[DFT-r2SCAN] SnHgTl2Se4 [I-42m]: cell volume per atom = 29 A^3/atom
[r2SCAN+rVV10] Zn2Mn3Li2As4 [I-42m]: cell volume per atom = 19 A^3/atom
[DFT-r2SCAN] CoSbSe [P2_13], no spin: cell volume per atom = 18 A^3/atom
[DFT-r2SCAN] Co4ScSi2 [P4_2/mnm], no spin: cell volume per atom = 12 A^3/atom
[DFT-r2SCAN] Hf2LaRbO6 [P4/nbm]: cell volume per atom = 14 A^3/atom
[DFT-r2SCAN] Mo4TiAs4 [Cm]: cell volume per atom = 17 A^3/atom
[DFT-r2SCAN] Ga2ZnDyGe3 [P1]: cell volume per atom = 22 A^3/atom
[DFT-r2SCAN] Hg7Ba2Te8 [P422]: cell volume per atom = 34 A^3/atom
[DFT-r2SCAN] Al3Mg [Pm-3m], no spin: cell volume per atom = 17 A^3/atom
[DFT-PBE] Bi2PrLi3 [P-3m1]: cell volume per atom = 24 A^3/atom; vs measured: volume 23.38 Å³/atom (200 K, diffraction)
[r2SCAN+D4] LaOI [P4/nmm]: cell volume per atom = 27 A^3/atom; vs measured: volume 26.12 Å³/atom (diffraction)
[DFT-r2SCAN] GdBiCo2O6 [Pmc21]: cell volume per atom = 11 A^3/atom